{"formula": "MnK2I2Cl4", "sg": "I4/mmm", "xc": "DFT (LDA)", "calculated E_g [eV]": 0.20}
{"formula": "AgAu2Pd5", "sg": "Pbam", "case": "neutral gold-site vacancy (V_Au), 32-atom supercell", "xc": "DFT-r2SCAN", "mean density of states in a window of roughly ±0.4 eV centred on E_F [states/eV per atom]": 1.007}
{"formula": "SnSe2", "case": "Bi substituting for Se in a sheet, 1 in 24", "xc": "DFT-r2SCAN", "remark": "doubtful", "E_vac − E_F [eV]": 5.77}
{"formula": "PtSn2S6", "sg": "C2/m", "case": "two-dimensional crystal, thickness 1 layer", "xc": "HSE12s", "IP [eV]": 7.10}
{"formula": "ZrSnO4", "sg": "C2/c", "case": "(110) surface, 9.2 Å film", "xc": "DFT-HSE06", "IP [eV]": 7.05}
{"formula": "Pd4ZrHf2Si4", "sg": "C2/m", "xc": "DFT-r2SCAN", "calculated E_gap (HOMO-LUMO) [eV]": 0.000}
{"formula": "Cu2Mg", "sg": "P63/mmc", "xc": "DFT-r2SCAN", "unit-cell parameter a [Å]": 4.926, "cell length c [Å]": 8.013}
{"formula": "γ-Si3N4", "case": "substitutional niobium on the silicon site (Nb_Si) (6-fold site), Nb doping level: 4.17%", "xc": "sX-LDA", "remark": "doubtful", "calculated maximum bandgap in the neighbourhood of the Fermi energy [eV]": 1.996, "observed": "undoped Si3N4 (cubic spinel, Fd-3m): band gap 4.8 eV (powder, soft X-ray absorption and emission spectroscopy)"}